DFT results

1. barium lead tin fluoride (Ba₂PbSnF₈) in P4mm, no. 99: PBE+D3(BJ) lattice parameter a 4.483 angstrom, c-axis lattice parameter 10.54 angstrom, density 5.901 g/cm^3, ⟨d_NN⟩ 2.366 angstrom
2. In2SbAs in P-4m2, on the lattice of Ga2SbAs: GGA-PBEsol theoretical bandgap energy 0.00 eV; vs measured: InAs0.50Sb0.50 (alloy, zinc blende, F-43m): band gap 0.11 eV (film, 5 K, magneto-infrared transmission)
3. FeGa2Te4 in P-42m, +2% biaxial strain in the (001) plane: MACE-MPA-0 (machine-learned potential) V/N 31.6 Å³/atom
4. indium gallium aluminum oxide (InGa₂AlO₆) in Cm, no. 8, +2% uniaxial strain along [010]: DFT-LDA (remark: doubtful: it includes the strain energy of another functional's geometry) elastic strain energy 4.931 meV per atom
5. K₂Si₂O₅ in I4₁/a, no. 88, -1% biaxial strain in the (110) plane: PET-OMAD-S (machine-learned potential) V/N 16.3 Å³/atom; vs measured: unstrained K2Si2O5 (Cc): volume 15.15 Å³/atom (150 K, diffraction)
6. lithium titanium vanadium oxide (LiTiV₂O₆) in Cm, no. 8: GGA-PBEsol V/N 10.3 Å³/atom
7. W3Ti2Si4 in C2/m: MACE-MPA-0 (machine-learned potential) bulk modulus B_0 216 GPa
8. WMoP₂Br₂ in P6̄m2, no. 187, at 1.5 GPa: optB88-vdW density of states within about 0.2 eV of the Fermi energy 0.958 states/eV per atom
9. TiRu2Al in P4/mmm: r2SCAN meta-GGA E_f -0.83 eV atom⁻¹
10. alpha-Zr: r2SCAN meta-GGA theoretical bandgap energy 0.00 eV; vs measured: band gap 0 eV (a metal, no gap)
11. titanium manganese oxide (Ti₉MnO₂₀) in C2/m, no. 12: PBE+U V/N 10.6 Å³/atom
12. InGaSeTe in R3m, no. 160: DFT-LDA V/N 28.7 Å³/atom
13. tin vanadium germanide (SnVGe₂) in P4̄m2, no. 115, on the lattice of SnSiGe2: GGA-PBEsol net magnetization 0.22 μB/atom
14. B2 AuZn in Pm-3m, +1% biaxial strain in the (001) plane: PET-MAD-S 1.6 (machine-learned potential) (remark: without LO-TO splitting) maximum zone-center phonon frequency (no LO-TO splitting) 133 cm⁻¹
15. lead telluride (PbTe) in Cmcm, no. 63: GGA-PBEsol density 8.183 g/cm^3, ⟨d_NN⟩ 3.239 angstrom, lattice parameter a 4.498 angstrom, cell length b 7.744 angstrom, c-axis lattice parameter 7.801 angstrom, minimum distance from Pb to any other atom 3.239 angstrom; vs measured: PbTe (Fm-3m): density 8.16 g/cm³ (given as specific gravity)
16. Ti2NbVSi8 in C222, +2.25% shear strain between [010] and [100]: GGA-PBEsol density of states within about 0.4 eV of the Fermi energy 0.317 states/eV per atom, elastic strain energy 2.046 meV per atom, shear stress σ_s 2.120 GPa
17. Na₂Bi₂Te₃Se in Imm2, no. 44: MACE-MPA-0 (machine-learned potential) lowest zone-center optical phonon frequency (negative if imaginary) -87.60 cm⁻¹
18. niobium phosphide (NbP) in Pnma, no. 62: GGA-PBE theoretical bandgap energy 0.00 eV; vs measured: NbP (I41md): band gap 0 eV (a metal, no gap)
19. GeSi₃ in P3m1, no. 156, +1.5% biaxial strain in the (0001) plane: DFT-LDA V/N 20.8 Å³/atom
20. scandium tantalum oxide (ScTaO₄) in Cmc2₁, no. 36, +1.2% uniaxial strain along [100]: r2SCAN meta-GGA theoretical E_g (direct) 4.145 eV
21. fergusonite YNbO4 in C2/c, +0.75% uniaxial strain along [001]: GGA-PBEsol lattice parameter a 7.025 angstrom, cell length b 10.89 angstrom, c-axis lattice parameter 5.095 angstrom, density 5.614 g/cm^3, ⟨d_NN⟩ 1.952 angstrom, shortest bond length from Y to its first coordination sphere 2.299 angstrom; vs measured: YNbO4 (C2/c): a = 7.645, b = 10.999, c = 5.317 Å (structure refinement by Weitzel & Schröcke, on the paper's own axes); unstrained YNbO4 (β-fergusonite, C2/c): density 5.57 g/cm³ (calculated from cell)
22. titanium tungsten carbide (TiWC) in P3m1, no. 156: SevenNet-l3i5 (machine-learned potential) G_H 83.45 GPa, E_Hill 222.9 GPa, elastic constant C11 332.6 GPa, elastic constant C12 139.8 GPa, elastic constant C13 183.3 GPa, elastic constant C33 370.5 GPa
23. Ag-Cu-Pd-Sn compound Ag₃CuPd₂Sn₂ in Amm2, no. 38: GGA-PBE (remark: doubtful: it includes the strain energy of another functional's geometry) E_f -0.13 eV atom⁻¹
24. Hf3ZrO8 in P-42m: DFT-LDA theoretical bandgap energy 4.29 eV